Computed values

| Formula | Symmetry | System | Theory | Result | measured |
|---|---|---|---|---|---|
| PbSi7C8 | P3m1 | -1% uniaxial strain along [0001] | GGA-PBE | a 3.174 Å; c-axis lattice parameter 20.73 Å; mass per unit volume 4.589 g/cc; average nearest-neighbor distance ⟨dNN⟩ 1.896 Å; shortest center-to-vertex distance in the Si coordination polyhedron 1.825 Å; longest Si–neighbour distance in the first coordination sphere 1.933 Å | - |
| Ni2IrSi6 | I4/mmm | 4.5 GPa | GGA-PBEsol | a 3.846 Å; c-axis lattice parameter 16.31 Å; mass per unit volume 6.583 g/cc; average nearest-neighbor distance ⟨dNN⟩ 2.335 Å; average nearest-neighbor distance at the 8-coordinate Ir site 2.419 Å | - |
| GaCoZn4O7 | P63/mmc | - | PBE+U | a 3.254 Å; c-axis lattice parameter 33.19 Å | - |
| HfZrTi2O8 | P-4m2 | - | GGA-PBEsol | a 3.882 Å; c-axis lattice parameter 10.09 Å; mass per unit volume 5.390 g/cc; average nearest-neighbor distance ⟨dNN⟩ 1.979 Å; shortest center-to-vertex distance in the Ti coordination polyhedron 1.966 Å; longest Ti–neighbour distance in the first coordination sphere 1.976 Å | - |
| Sr2NbWO6 | P4/m | at 8 GPa | r²SCAN | a 5.591 Å; c-axis lattice parameter 3.973 Å; mass per unit volume 7.326 g/cc; average nearest-neighbor distance ⟨dNN⟩ 2.120 Å; shortest center-to-vertex distance in the O coordination polyhedron 1.979 Å; longest O–neighbour distance in the first coordination sphere 1.992 Å | - |
| GaInO3 | I4/mcm | - | GGA-PBEsol | a 5.440 Å; c-axis lattice parameter 7.315 Å; mass per unit volume 7.136 g/cc; average nearest-neighbor distance ⟨dNN⟩ 1.989 Å | - |
| Sc2AlN3 | P-3m1 | -1.6% uniaxial strain along [0001] | GGA-PBEsol | a 3.087 Å; c-axis lattice parameter 7.365 Å; mass per unit volume 4.341 g/cc; average nearest-neighbor distance ⟨dNN⟩ 2.148 Å; shortest center-to-vertex distance in the Al coordination polyhedron 2.098 Å; longest Al–neighbour distance in the first coordination sphere 2.098 Å | - |
| zinc sulfide | P63mc | - | GGA-PBE | a 3.846 Å; c-axis lattice parameter 43.99 Å; mass per unit volume 4.019 g/cc; average nearest-neighbor distance ⟨dNN⟩ 2.356 Å; shortest center-to-vertex distance in the S coordination polyhedron 2.355 Å; longest S–neighbour distance in the first coordination sphere 2.360 Å | ZnS (α, hexagonal, P63mc): density 3.98 g/cm³ |
| Sn3AlBa4 | Pmm2 | (001) biaxial strain, ε = +2.4% | GGA-PBE | a 4.807 Å; b lattice parameter 5.416 Å; c-axis lattice parameter 12.61 Å; mass per unit volume 4.718 g/cc; average nearest-neighbor distance ⟨dNN⟩ 3.332 Å; shortest center-to-vertex distance in the Sn coordination polyhedron 2.919 Å | - |
| Co2Si | P63/mmc | at 6 GPa | r²SCAN | a 3.825 Å; c-axis lattice parameter 4.788 Å; mass per unit volume 7.988 g/cc; average nearest-neighbor distance ⟨dNN⟩ 2.270 Å | Co2Si (C37, Pnma) at ambient pressure: density 7.28 g/cm³ |
| AgAu2Zr5Hf | Fmm2 | - | r²SCAN | a 4.630 Å; b lattice parameter 13.86 Å; c-axis lattice parameter 11.79 Å; mass per unit volume 9.975 g/cc; average nearest-neighbor distance ⟨dNN⟩ 2.961 Å; shortest center-to-vertex distance in the Ag coordination polyhedron 2.962 Å | - |
| ZrHfBr3Cl3 | P31m | 1.5 GPa | PBE+D3(BJ) | a 6.352 Å; c-axis lattice parameter 6.015 Å; mass per unit volume 4.865 g/cc; average nearest-neighbor distance ⟨dNN⟩ 2.566 Å; shortest center-to-vertex distance in the Hf coordination polyhedron 2.508 Å; longest Hf–neighbour distance in the first coordination sphere 3.050 Å | - |
| TaVS5 | I4mm | at 2 GPa | GGA-PBE | a 6.308 Å; c-axis lattice parameter 10.84 Å; mass per unit volume 3.020 g/cc; average nearest-neighbor distance ⟨dNN⟩ 2.214 Å; shortest center-to-vertex distance in the V coordination polyhedron 2.156 Å; longest V–neighbour distance in the first coordination sphere 2.236 Å | - |
| Ta3NbSi4 | Pmmm | - | GGA-PBE | a 3.564 Å; b lattice parameter 4.708 Å; c-axis lattice parameter 7.552 Å; mass per unit volume 9.801 g/cc; average nearest-neighbor distance ⟨dNN⟩ 2.596 Å | - |
| γ-TaNO | - | uniaxially strained by -0.5% along [010] | GGA-PBEsol | a 13.09 Å; b lattice parameter 3.847 Å; c-axis lattice parameter 6.704 Å; mass per unit volume 8.714 g/cc; average nearest-neighbor distance ⟨dNN⟩ 1.945 Å; shortest center-to-vertex distance in the Ta coordination polyhedron 1.911 Å | TaNO (C2/m): a = 12.931, b = 3.874, c = 6.698 Å (powder X-ray diffraction, on the paper's own axes) |
| hcp Al | P63/mmc | - | GGA-PBEsol | a 2.826 Å; c-axis lattice parameter 4.727 Å; mass per unit volume 2.740 g/cc; average nearest-neighbor distance ⟨dNN⟩ 2.826 Å; shortest center-to-vertex distance in the Al coordination polyhedron 2.826 Å; longest Al–neighbour distance in the first coordination sphere 2.872 Å | Al (fcc, Fm-3m): density 2.698 g/cm³ (298 K) |
| cubic BaZrO3 | Pm-3m | +2% biaxial strain in the (111) plane | GGA-PBE | a 4.266 Å; mass per unit volume 5.920 g/cc; average nearest-neighbor distance ⟨dNN⟩ 2.303 Å; shortest center-to-vertex distance in the O coordination polyhedron 2.133 Å; longest O–neighbour distance in the first coordination sphere 2.133 Å; strain component in the direction normal to (111) -1.363 % | unstrained BaZrO3 (Pm-3m): a = 4.193 Å (polycrystal, X-ray diffraction); unstrained BaZrO3 (cubic perovskite, Pm-3m): density 6.23 g/cm³ (theoretical density) |
| orthorhombic lanthanum lutetium oxide | - | - | GGA-PBEsol | a 5.981 Å; b lattice parameter 8.330 Å; c-axis lattice parameter 5.785 Å; mass per unit volume 8.340 g/cc; average nearest-neighbor distance ⟨dNN⟩ 2.229 Å; shortest center-to-vertex distance in the La coordination polyhedron 2.352 Å | - |
| BaHfH6 | R-3m | at 6 GPa | GGA-PBE | a 3.513 Å; c-axis lattice parameter 19.36 Å; mass per unit volume 7.747 g/cc; average nearest-neighbor distance ⟨dNN⟩ 2.013 Å; shortest center-to-vertex distance in the Hf coordination polyhedron 1.937 Å; longest Hf–neighbour distance in the first coordination sphere 2.134 Å | - |
| Al2AsSb | C222 | uniaxially strained by -1.5% along [100] | GGA-PBEsol | a 5.841 Å; b lattice parameter 17.81 Å; c-axis lattice parameter 5.954 Å; mass per unit volume 4.032 g/cc; average nearest-neighbor distance ⟨dNN⟩ 2.516 Å; shortest center-to-vertex distance in the Sb coordination polyhedron 2.638 Å | - |
| TiMg2SiO6 | R3 | uniaxially strained by +2% along [0001] | GGA-PBE | a 4.948 Å; c-axis lattice parameter 14.00 Å; mass per unit volume 3.703 g/cc; average nearest-neighbor distance ⟨dNN⟩ 1.876 Å; shortest center-to-vertex distance in the Ti coordination polyhedron 1.900 Å; longest Ti–neighbour distance in the first coordination sphere 2.062 Å | - |
| InSc3N4 | Cmmm | - | GGA-PBEsol | a 6.355 Å; b lattice parameter 9.079 Å; c-axis lattice parameter 3.203 Å; mass per unit volume 5.494 g/cc; average nearest-neighbor distance ⟨dNN⟩ 2.233 Å | - |
| Sn4PdAu3 | P2/m | uniaxially strained by +2% along [100] | GGA-PBE | a 5.813 Å; b lattice parameter 4.290 Å; c-axis lattice parameter 7.423 Å; mass per unit volume 10.52 g/cc; average nearest-neighbor distance ⟨dNN⟩ 2.834 Å; shortest center-to-vertex distance in the Au coordination polyhedron 2.849 Å | - |
| Sr2HfZrO6 | P4/mmm | - | GGA-PBEsol | a 5.820 Å; c-axis lattice parameter 4.114 Å; mass per unit volume 6.447 g/cc; average nearest-neighbor distance ⟨dNN⟩ 2.223 Å | - |
| Ruddlesden-Popper MnSr2O4 | - | (001) biaxial strain, ε = -0.8% | GGA-PBE | a 3.782 Å; c-axis lattice parameter 12.69 Å; mass per unit volume 5.383 g/cc; average nearest-neighbor distance ⟨dNN⟩ 2.099 Å; shortest center-to-vertex distance in the O coordination polyhedron 1.891 Å; longest O–neighbour distance in the first coordination sphere 1.977 Å | unstrained MnSr2O4 (K2MgF4 type, I4/mmm): a = 3.79, c = 12.43 Å |
| Ru2Sr3O5Br2 | I4/mmm | (001) biaxial strain, ε = +3% | GGA-PBEsol | a 4.082 Å; c-axis lattice parameter 24.01 Å; mass per unit volume 5.850 g/cc; average nearest-neighbor distance ⟨dNN⟩ 2.298 Å; shortest center-to-vertex distance in the Sr coordination polyhedron 2.511 Å; longest Sr–neighbour distance in the first coordination sphere 2.912 Å | - |
| Ga3N2P | P63mc | 1.5 GPa | GGA-PBEsol | a 3.370 Å; c-axis lattice parameter 16.87 Å; mass per unit volume 5.366 g/cc; average nearest-neighbor distance ⟨dNN⟩ 2.007 Å; shortest center-to-vertex distance in the P coordination polyhedron 2.219 Å; longest P–neighbour distance in the first coordination sphere 2.344 Å | - |
| Al3NAs2 | P3m1 | - | r²SCAN | a 3.715 Å; c-axis lattice parameter 9.197 Å; mass per unit volume 3.697 g/cc; average nearest-neighbor distance ⟨dNN⟩ 2.174 Å | - |
| Mn2Nb2TaSc | Imm2 | 15 GPa | GGA-PBEsol | a 4.988 Å; b lattice parameter 5.259 Å; c-axis lattice parameter 6.760 Å; mass per unit volume 9.768 g/cc; average nearest-neighbor distance ⟨dNN⟩ 2.569 Å; shortest center-to-vertex distance in the Ta coordination polyhedron 2.741 Å | - |
| Al3Mn6ZrAs3 | P-6m2 | - | GGA-PBEsol | a 4.998 Å; c-axis lattice parameter 8.266 Å; mass per unit volume 6.747 g/cc; average nearest-neighbor distance ⟨dNN⟩ 2.532 Å | - |
| Co4GeSi3 | R3 | - | r²SCAN | a 6.254 Å; c-axis lattice parameter 7.713 Å; mass per unit volume 7.486 g/cc; average nearest-neighbor distance ⟨dNN⟩ 2.310 Å; shortest center-to-vertex distance in the Ge coordination polyhedron 2.344 Å; longest Ge–neighbour distance in the first coordination sphere 2.757 Å | - |
| Co3Ca2LiO6 | Fmmm | - | PBE+U | a 8.188 Å; b lattice parameter 10.62 Å; c-axis lattice parameter 12.77 Å | - |